scheelite-type SrMoO<sub>4</sub>, (001) face, film thickness 6.1 Å | HSE06@PBE | calculated band gap: 5.66 eV
Cs1 Ga2 Rb1 S4 (#5), (100) face, film thickness 17.7 Å | HSE06@PBE | calculated band gap: 3.60 eV
Sr2Ca2SiGe (Pmn21), (100) surface, 9.8 Å film | DFT-LDA | calculated band gap: 0.20 eV
alpha-quartz GeO<sub>2</sub>, (0001) face, film thickness 7.6 Å | HSE06@PBE | calculated band gap: 4.42 eV; vs experimental value: bulk GeO2 (hexagonal, quartz type, P3121): band gap 6.6 eV
HfGeO4 (P21/m) | DFT (PBE) | calculated band gap: 3.40 eV
Al8 As5 In2 P5 (#8) | DFT (PBEsol) | calculated band gap: 1.08 eV
Cd3F2BrCl3 (Fmm2) | PBEsol+D3(BJ) | calculated band gap: 2.59 eV
Ga2 Mg1 Sc2 (#127), (100) face, film thickness 14.5 Å | revPBE | calculated band gap: 0.00 eV
Ni1 Pt1 Ru2 (#47) | optB88-vdW | calculated band gap: 0.00 eV
zinc-blende HgSe (F-43m), (110) surface, 15.5 Å film | HSE06+D3(BJ) | calculated band gap: 0.68 eV; vs experimental value: bulk HgSe (F-43m): band gap 0.0 eV (zero-gap material)
Ir1 O4 W1 (#14) | DFT (PBE) | calculated band gap: 0.00 eV
C1 Co2 Se1 (#31), (100) face, film thickness 8.3 Å | SCAN | calculated band gap: 0.00 eV
Sb2 Sc2 Se3 Te3 (#6) | r²SCAN0 | calculated band gap: 1.49 eV
Ga3Al2P2As3 (Cm) | PBE0 | calculated band gap: 2.58 eV
Ge1 N4 O2 Si3 (#1) | HSE06@PBE | calculated band gap: 5.82 eV
Ga3AlO6 (R3) | B3LYP | calculated band gap: 5.52 eV; vs experimental value: Al0.5Ga1.5O3 (alloy, monoclinic beta, C2/m): band gap 5.15 eV (film, XPS energy loss onset)
rock-salt MgO, (110) face, film thickness 16.4 Å | PBE+D3(BJ) | calculated band gap: 2.12 eV; vs experimental value: bulk MgO (Fm-3m): band gap 7.83 eV
Ga1 In1 S2 (#164), atomically thin sheet, 3-layer | PBE+D3(BJ) | calculated band gap: 1.37 eV
Bi2 Fe2 O12 Pb2 Ti1 Zr1 (#5) | BLYP (remark: not the ground state) | calculated band gap: 0.74 eV
C1 O3 Pb1, (010) slab, thickness of about 8 Å, with substitution of the outermost O by S | HSE06@PBE | calculated band gap: 3.28 eV
InGaAlAs3 (P3m1), (11-20) surface, 6.2 Å film | HSE06@PBE | calculated band gap: 0.90 eV
Al1 Ga2 N1 P2, (010) slab, thickness ≈ 7 Å, indices referred to the ordered cell, Sb substituted for the outermost P | HSE06@PBE | calculated band gap: 2.17 eV
SnGeS2Se2 (Pm), sheet, 1 layer | HSE06@PBE | calculated band gap: 1.00 eV
Al1 Ga1 S3 (#161) | PW91 | calculated band gap: 1.41 eV